First-principles data

1. ScAlN2 (space group P-4m2), +2% biaxial strain in the (001) plane: PBEsol bulk modulus B_0 161 GPa
2. hexagonal TiMoN2 (space group P-6m2, No. 187): rSCAN volume 9.8 Å^3/atom
3. rocksalt calcium sulfide, biaxial ε_∥ = -1.6%, (111) plane: LDA volume 21.1 Å^3/atom [experimental value: unstrained CaS (Fm-3m): volume 23.03 Å³/atom (diffraction)]
4. trigonal YAlN2 (space group P3m1, No. 156), biaxial ε_∥ = +2%, (0001) plane: LDA electron effective mass m* 0.25 mₑ
5. ScGa2AlN4 (space group P-42m): PET-OMat-S (machine-learned potential) lowest zone-center optical phonon frequency (negative if imaginary) 180.0 cm-1, direction-averaged lattice contribution to the thermal conductivity at 300 K 54.80 W/mK, 300 K lattice thermal conductivity (LTC) transverse to the c axis 57.55 W/mK, c-axis component of the lattice thermal conductivity tensor at 300 K 49.30 W/mK, lattice thermal conductivity (κ_xx + κ_yy + κ_zz)/3 at 300 K with one isotope per element 56.68 W/mK
6. tetragonal LiMg (space group P4/mmm, No. 123), 1/1 superlattice: PBEsol ρ × λ parallel to the c axis 9.614 10⁻¹⁶ Ω m²
7. β-Sn (space group I41/amd), -2.4% biaxial strain in the (001) plane: r²SCAN average DOS within approximately ±0.2 eV of the Fermi level 0.408 states/eV per atom, ⟨v_F⟩ 13.58 10⁵ m/s, direction-averaged ω_p 9.162 eV, ab-plane unscreened plasma frequency 9.350 eV, Drude plasma energy ħω_p along the c axis 8.774 eV, ρ_0λ averaged over transport directions 8.635 10⁻¹⁶ Ω m²
8. antifluorite sodium selenide: r²SCAN volume 25.9 Å^3/atom [experimental value: volume 26.31 Å³/atom (diffraction)]
9. zircon-type YAsO4 (space group I41/amd): PBEsol volume 13.1 Å^3/atom [experimental value: volume 12.40 Å³/atom (diffraction)]
10. γ-magnesium orthosilicate, under uniaxial strain of +1.6% in the [001] direction: PBEsol (remark: without LO-TO splitting) highest phonon wavenumber at q = 0 (without LO–TO splitting) 804 cm-1 [experimental value: unstrained Mg2SiO4 (spinel, Fd-3m): highest zone-centre phonon 837 cm⁻¹ (powder, micro-Raman)]
11. antifluorite lithium telluride, under uniaxial strain of +1.2% in the [111] direction: PBEsol ν (Hill average) 0.215, polycrystalline longitudinal sound velocity 3.839 km/s, aggregate shear-wave velocity V_S 2.314 km/s, elastic-constant Debye temperature T_D 269.8 K
12. rock-salt InSb (space group Fm-3m): PBE volume 28.8 Å^3/atom [experimental value: InSb (F-43m): volume 33.85 Å³/atom (diffraction)]
13. trigonal TaWMoAs3 (space group P3m1, No. 156): PBEsol volume 16.2 Å^3/atom
14. A15 V3Pt: r²SCAN formation energy per atom -0.49 eV atom⁻¹
15. antifluorite lithium sulfide (space group Fm-3m, No. 225): PET-MAD-S 1.6 (machine-learned potential) volume 15.3 Å^3/atom [experimental value: volume 15.62 Å³/atom (diffraction)]
16. cristobalite-type boron phosphate (space group I-4, No. 82), biaxial ε_∥ = +1.5%, (001) plane: PBEsol volume 10.9 Å^3/atom [experimental value: unstrained BPO4 (I-4): volume 10.38 Å³/atom (diffraction)]
17. c-boron arsenide: PBEsol volume 13.6 Å^3/atom [experimental value: volume 13.63 Å³/atom (diffraction)]
18. β-PbO2 (space group P42/mnm), at 6 GPa: PBEsol volume 13.6 Å^3/atom [experimental value: PbO2 (P42/mnm) at ambient pressure: volume 13.88 Å³/atom (diffraction)]
19. hcp zirconium, under uniaxial strain of +1.2% in the [11-20] direction: PW91 volume 23.4 Å^3/atom [experimental value: unstrained Zr (P63/mmc): volume 23.28 Å³/atom (diffraction)]
20. α-tantalum hemicarbide (space group P-3m1, No. 164), under uniaxial strain of +1% in the [0001] direction: PBEsol (remark: doubtful) ⟨v_F⟩ 3.982 10⁵ m/s, direction-averaged ω_p 3.377 eV, ab-plane unscreened plasma frequency 3.251 eV, Drude plasma energy ħω_p along the c axis 3.614 eV
21. NaCl-type barium telluride, pressurized to 3 GPa: GW (G0W0 from PBE) computed band gap E_g 2.21 eV
22. cubic V3CdN (space group Pm-3m, No. 221): PET-OMat-S (machine-learned potential) volume 13.0 Å^3/atom
23. rock-salt YAs (space group Fm-3m): WC average DOS within approximately ±0.2 eV of the Fermi level 0.116 states/eV per atom, direction-averaged ω_p 2.521 eV, ρ_0λ averaged over transport directions 56.12 10⁻¹⁶ Ω m²
24. tetragonal PbSiGe2 (space group P-4m2, No. 115): LDA volume 25.2 Å^3/atom
25. cubic HfPtSi (space group F-43m, No. 216): r²SCAN computed band gap E_g 1.50 eV
26. indium phosphide, +2.4% [110] uniaxial strain, lateral dimensions fixed: PBEsol average nearest-neighbor distance 2.556 angstrom, minimum distance from P to its nearest neighbors 2.556 angstrom, distance from P to its farthest first-shell neighbor 2.571 angstrom
27. half-Heusler LuPdSb (space group F-43m, No. 216): PET-OMat-S (machine-learned potential) lowest zone-center optical phonon frequency (negative if imaginary) 133.7 cm-1, direction-averaged lattice contribution to the thermal conductivity at 300 K 7.291 W/mK, lattice thermal conductivity (κ_xx + κ_yy + κ_zz)/3 at 300 K with one isotope per element 7.394 W/mK
28. α-quartz SiO2 (space group P3121), at 8 GPa: LAK volume 11.0 Å^3/atom [experimental value: SiO2 (P3121) at ambient pressure: volume 12.58 Å³/atom (diffraction)]
29. rocksalt barium sulfide, biaxial ε_∥ = -1%, (001) plane: PBEsol volume 31.4 Å^3/atom [experimental value: unstrained BaS (Fm-3m): volume 32.58 Å³/atom (diffraction)]
30. hexagonal ScAgO2 (space group P63/mmc, No. 194): HSE06 computed E_g (direct) 4.191 eV
31. CsCl-type CaTl (space group Pm-3m, No. 221): PBEsol formation energy per atom -0.50 eV atom⁻¹ [experimental value: formation enthalpy -163.2 kJ/mol]
32. cubic In3BSb4 (space group P-43m, No. 215): PBEsol ν (Hill average) 0.300, H_V (empirical estimate) 3.602 GPa, polycrystalline longitudinal sound velocity 3.767 km/s, aggregate shear-wave velocity V_S 2.015 km/s, elastic-constant Debye temperature T_D 216.2 K